Simulation summary

Q: What does PBE+D3(BJ) give for a sheet of RhAsI (P3m1) (layer count 1) (remark: doubtful)?
A: The work function is 4.57 eV.

Q: What does PBE give for NiAs-type IrSn (P6₃/mmc) (remark: doubtful: it includes the strain energy of another functional's geometry)?
A: The energy of formation is -0.17 eV per atom.

Q: What does optB88-vdW give for a sheet of GeSb₂Se₄ (R3m) (layer count 1) (remark: doubtful)?
A: The ionization potential is 5.04 eV.

Task: estimate the r²SCAN result for the (100) surface plane of ordered AlP₀.₂As₀.₈ (I4̄) (17.8 Å thick film).
Answer: calculated smallest direct gap 0.787 eV

Task: estimate the PBEsol result for a neutral native Zn interstitial (Znᵢ) in ordered Zn₂Ge₀.₅Si₀.₅O₄ (I4̄) (supercell size: 28 atoms).
Answer: largest shift of a host atom 2.300 Å

Q: What does revPBE give for diniobium pentoxide (Pbam)?
A: The calculated band gap is 2.51 eV.
In experiments on Nb2O5 (orthorhombic T-phase, Pbam), the band gap is 3.42 eV (powder, UV-vis spectroscopy).

Task: estimate the r2SCAN+rVV10 result for a N atom occupying an O lattice site (NO) (next to 2 Mg) in MgSn₄GeO₆ (Pmm2) (1 of 12 replaced).
Answer: lattice constant a 3.800 Å, lattice constant b 11.17 Å, lattice constant c 4.669 Å, mean distance from the doped site to its 2 nearest neighbours 2.043 Å and change in volume per atom -0.241 %

Task: estimate the BLYP result for a (010) film of LaPt2GeSi (about 11 Å thick ({100} on the underlying tetragonal axes)).
Answer: density of states within about 0.2 eV of the Fermi level 0.451 states/eV per atom

Q: What does LDA give for In substituting for Ba in Ba2ZrSnO6 (P4/mmm) (25% In)?
A: The calculated widest gap near the Fermi level is 1.381 eV and the calculated gap between filled and empty levels is 0.000 eV.
Experiment gives undoped BaZr0.5Sn0.5O3 (alloy, Pm-3m) a band gap of 4.2 eV (UV-vis diffuse reflectance at room temperature).

Task: estimate the PBE result for the (11-20) surface of InGaSb2 (P3m1) (4.5 Å film).
Answer: electron affinity 3.71 eV

Q: What does PET-MAD-S 1.6+D3(BJ) (machine-learned potential) give for ordered AlP₀.₄As₀.₆ (I4̄m2) (remark: without LO-TO splitting)?
A: The top optical phonon is 460 cm⁻¹.

Task: estimate the rVV10+U result for a Ca atom occupying a Sr lattice site (CaSr) in Sr₂TiFeO₆ (Fm3̄m) (1 of 8 replaced).
Answer: density of states within about 0.4 eV of the Fermi level 0.238 states/eV per atom, spin polarisation near the Fermi level 56.11 %, net spin moment of the cell 15.93 μB and largest spin moment on one atom 3.743 μB

Q: What does PBEsol give for a neutral In vacancy (VIn) in ScInO₃ (R3̄) (supercell size: 40 atoms)?
A: The net spin moment of the cell is 3 μB and the largest spin moment on one atom is 0.458 μB.

Q: What does PBE give for the (110) surface plane of tetragonal silicon(IV) sulfide (13.3 Å thick film)?
A: The calculated smallest direct gap is 2.476 eV.

Task: estimate the PBE result for ZnLa₂P₂Te (P6̄m2).
Answer: calculated band gap 1.23 eV

Q: What does PBEsol give for the (110) surface plane of tantalum tetratelluride (P4/mcc) (9.2 Å thick film)?
A: The surface energy is 0.23 J/m².